Calculated properties

Formula	Space group	System	Functional	Remark	Result	measured
Bi1 Na2 O6 Ta1	R3	external pressure of 4 GPa	DFT (PBEsol)	-	lowest optical phonon at the zone centre (negative if imaginary) 43.84 cm⁻¹; mean electronic relative permittivity 5.683; long-wavelength refractive index (mean over directions) 2.384; birefringence (extraordinary less ordinary index) 0.035	-
Na6TePo2	Immm	-	LC-ωPBE	-	computed band gap 6.41 eV	-
β-Sn	-	-	DFT-LDA	-	volume 26.0 Å³/atom	volume = 27.06 Å³/atom (298 K, diffraction)
S2 Sc3 Se2	C2/m	biaxially strained by +3% in the (001) plane, cell otherwise fixed	r2SCAN+SOC	-	density of states within about 0.2 eV of the Fermi level 0.328 states/eV per atom	-
D03 Cu$_{3}$Al	-	+2% uniaxial deformation along [001]	HSE06 hybrid DFT	-	computed band gap 0.00 eV	-
Br5 Cl1 Ga2 Rb2	P1	-	r2SCAN meta-GGA	-	mean electronic relative permittivity 2.809; long-wavelength refractive index (mean over directions) 1.676	-
B1 Pd1	P4/nmm	-	rSCAN	-	volume 11.2 Å³/atom	-
Mn3Ni	Pm-3m	-	DFT (PBEsol)	doubtful	elastic constant C44 221.2 GPa; Poisson's ratio (Hill average) 0.271; longitudinal speed of sound in a polycrystal 7.536 km/s; transverse speed of sound in a polycrystal 4.227 km/s; elastic Debye temperature 644.4 K	-
Pb2Sn2Te3Se	Cm	-	HSE06 hybrid DFT	-	computed band gap 0.69 eV	-
Al1 Ba2 Ga2 Si1	P$\bar{4}$m2	-	HISS	-	density of states within about 0.4 eV of the Fermi level 0.256 states/eV per atom; highest zone-centre vibration of the computed cell 273.4 cm⁻¹	-
2H-SiC	-	-4.5% uniaxial deformation along [0001]	DD-RSH-CAM	-	computed band gap 3.35 eV	unstrained SiC (2H, P63mc): band gap = 3.2 eV
Au2 Ba1 Zn2	I4/mmm	-	DFT (PBEsol)	-	density of states within about 0.2 eV of the Fermi level 0.458 states/eV per atom	-